Simulation summary

compound & symmetry & system & functional & remark & result & expt. \\
\hline
NbNiSi$_2$ & Pmm2 & - & PET-OMat-S (machine-learned potential) & without LO-TO splitting & maximum zone-center phonon frequency (no LO-TO splitting) 442 cm^-1 & - \\
InPO$_4$ (indium(III) phosphate) & Pnma & +2.4% axial strain along [010] at fixed cross-section & PBE0@PBE & - & calculated direct band gap 5.578 eV & - \\
PbZrO$_3$ (lead zirconium oxide) & P4mm & - & rev-vdW-DF2 & - & m$_e$* 0.32 m_0 & - \\
Ta$_2$O$_5$ (tantalum(V) oxide) & Cm & - & GLLB-SC & - & calculated direct band gap 5.504 eV & Ta2O5 (Amm2): band gap 4.0 eV (powder, diffuse reflectance) \\
Sn$_5$Ge & Cm & (010)-plane biaxial strain: +3.6% & TPSS & doubtful & density of electronic states g(E) within roughly 0.4 eV on either side of the Fermi level 0.130 states/eV per atom & - \\
Y$_2$ScAlN$_4$ & Pmm2 & - & LDA & - & atomic volume 14 Å^3/atom & - \\
MnSiN$_2$ (manganese silicon nitride) & Pna2$_1$ & (001)-plane biaxial strain: +3.6% & SevenNet-0 (machine-learned potential) & - & strain-induced change in total energy 27.33 meV/atom; mean in-plane stress σ$_∥$ (positive = tensile) 10.49 GPa & - \\
In$_3$Al$_2$P$_2$As$_3$ & R3m & - & MACE-MPA-0 (machine-learned potential) & - & E$_f$ -0.3 eV per atom & - \\
Ta$_2$Nb$_4$C$_3$ & P$\bar{3}$m1 & - & PBE & - & E$_f$ -0.6 eV per atom & - \\
Rb$_3$PdFeO$_4$ & Cmcm & - & r2SCAN & - & maximum local spin moment 2.830 μB & - \\
TiTa$_7$ & P2/m & - & r2SCAN & - & ⟨d⟩ from the Ta site to its 8 NNs 2.859 Å & - \\
Zn$_2$SSe & P3m1 & (0001)-plane biaxial strain: +1% & r2SCAN & - & minimum optical phonon frequency ω$_{min}$ at the Γ point (imaginary modes negative) 63.11 cm^-1 & - \\
KIn$_2$CP & P4mm & - & LDA & doubtful: it relaxed to a cell whose proportions differ from the given one's by over 8% & minimum optical phonon frequency ω$_{min}$ at the Γ point (imaginary modes negative) 62.57 cm^-1 & - \\
AgAlTe2 & I-42d & +2.25% biaxial strain in the (001) plane & HSE06@PBE & - & calculated band gap 1.8 eV & unstrained AgAlTe2 (I-42d): band gap 2.27 eV \\
Y$_2$SSe$_2$ & P$\bar{6}$m2 & +2% biaxial strain in (0001), no Poisson relaxation & PBEsol & - & calculated direct band gap 1.526 eV & - \\
GaPSe$_4$ & I$\bar{4}$ & (001)-plane biaxial strain: -2.4% & PBE & without LO-TO splitting & maximum zone-center phonon frequency (no LO-TO splitting) 403 cm^-1 & - \\